First-principles data

## TlTa4Sb11O32 (P1, no. 1)
HSE06 results
theoretical E_gap: 2.41 eV

## Ba3HgSnSe2S2F4 (C222_1, no. 20)
r²SCAN results
theoretical E_gap: 1.97 eV

## Ba3GaSe5 (C2/m, no. 12)
r2SCAN+rVV10 results
theoretical E_gap: 0.76 eV

## Ra3TeO6 (P-1, no. 2)
HSE06 results
theoretical E_gap: 4.52 eV

## LaMoO4 (Cmc2_1, no. 36)
r²SCAN results
theoretical E_gap: 0.00 eV

## HfGe2MoTe3O2F16 (P1, no. 1)
r2SCAN+rVV10 results
theoretical E_gap: 2.36 eV

## Hg3Te2Br2 (I2_13, no. 199)
HSE06 results
theoretical E_gap: 2.55 eV
experiment: band gap = 2.5 eV

## Co8Se3S13 (R3, no. 146)
r²SCAN results
theoretical E_gap: 0.00 eV

## dimorphite (As4S3) (Pnma, no. 62)
HSE06 results
theoretical E_gap: 2.79 eV

## Ta9S16 (P6_3mc, no. 186)
r2SCAN+rVV10 results
theoretical E_gap: 0.00 eV

## Mg2TlSn2As5 (P-4, no. 81)
HSE06 results
theoretical E_gap: 0.67 eV

## Ag2WS4 (I-42m, no. 121), ISPIN = 1
r2SCAN+rVV10 results
theoretical E_gap: 1.46 eV

## KRhGa2 (P4/nmm, no. 129)
HSE06 results
theoretical E_gap: 0.00 eV

## Tl5GeS4 (C2/m)
HSE06 results
theoretical E_gap: 0.25 eV

## Ba2Sr3BiCuTi5O18 (P3)
r²SCAN results
theoretical E_gap: 0.98 eV

## KGaSb4Si2Se12 (P-42c, no. 112)
HSE06 results
theoretical E_gap: 2.42 eV

## Ca2CoMnSi2O10 (P-1)
HSE06 results
theoretical E_gap: 1.84 eV

## BaLaH2OF (P4/nmm, no. 129)
HSE06 results
theoretical E_gap: 3.45 eV

## Mo3IrC2 (P-6m2, no. 187)
r²SCAN results
theoretical E_gap: 0.00 eV

## KMg4P3 (P4/mmm)
r²SCAN results
theoretical E_gap: 1.58 eV

## LiBa2AlO4 (P2_1, no. 4)
r²SCAN results
theoretical E_gap: 4.64 eV

## YRuSi (P4/nmm, no. 129)
r²SCAN results
theoretical E_gap: 0.00 eV

## RbAu(OH)4 (Amm2)
r²SCAN results
theoretical E_gap: 2.85 eV

## KFeSi4O10 (P2_12_12, no. 18)
r2SCAN+U results
theoretical E_gap: 2.40 eV